When GaSe (P-6m2) is calculated with GGA-PBEsol, the calculated widest gap near the Fermi level is 0.854 eV and the calculated gap between filled and empty levels is 0.854 eV. Experimentally, it has a band gap of 1.98 eV (modulated reflectance at room temperature).
We ran r²SCAN on a neutral Nb antisite on the Ta site in NbRu3TaTi (P4mm) (24-atom cell, from the pure elements) and found that its defect formation energy is 0.3 eV.
We ran GGA-PBEsol on As substituting for Pt (site 2 of 2) in D022 VPt3 (I4/mmm) (1 in 24) and found that its substitution energy is 1.0 eV.
We ran r²SCAN on the (100) surface of Ti3MoC4 (I4/mmm) (8.6 Å film) and found that its calculated band gap is 0.0 eV.
We ran HSE06 on the CuNi3(1 0 0) surface (Imm2) (4.9 Å film) and found that its density of states within about 0.2 eV of the Fermi level is 0.222 states/eV per atom, its spin polarisation near the Fermi level is 12.41 % and its largest spin moment on one atom is 0.998 μB.
When the CoLa3(0 0 1) surface (Pnma) (13.0 Å film) is calculated with GGA-PBEsol, the work function is 2.6 eV.
When the (11-20) surface of PtNi3 (R-3m) (5.2 Å film) is calculated with LDA, the density of states within about 0.2 eV of the Fermi level is 1.961 states/eV per atom, the spin polarisation near the Fermi level is -81.70 % and the largest spin moment on one atom is 0.811 μB.
We ran r²SCAN+D3(BJ) on a 2D sheet of CaS5Sn2 (Pmmn) (2 layers) and found that its mean electron mass is 0.30 electron masses.
When the (101) surface of CaPt2GaSn (P4/nmm) (7.9 Å film) is calculated with GGA-PBEsol, the calculated band gap is 0.0 eV.
When the (11-20) surface of Y3Sb2Te (P-3m1) (8.6 Å film) is calculated with HSE06 (remark: doubtful: it includes the strain energy of another functional's geometry), the surface energy is 1.0 J/m².
We ran r²SCAN on B2Fe2Ni (Immm) and found that its density of states within about 0.4 eV of the Fermi level is 0.430 states/eV per atom, its spin polarisation near the Fermi level is -36.14 % and its largest spin moment on one atom is 2.294 μB.
When a Zr substitutional on In (4-fold site) in AlIn3Se6 (Cm) (1 in 12) is calculated with rVV10 (remark: doubtful), the net spin moment of the cell is 0.287 μB and the largest spin moment on one atom is 0.040 μB.
When Lu2Mg3N3O3Sc (C2/m) is calculated with SevenNet-l3i5 (machine-learned potential), the bulk modulus is 164 GPa.
We ran r²SCAN on SiGe5C4 (Cm) and found that its energy of formation is 0.4 eV per atom.
We ran GGA-PBEsol on the NbPRu(0 0 1) surface (Pnma) (10.7 Å film) and found that its calculated band gap is 0.0 eV.
When Ca3Mg2Ag (C2/m) is calculated with r²SCAN+rVV10, the density of states within about 0.4 eV of the Fermi level is 0.735 states/eV per atom.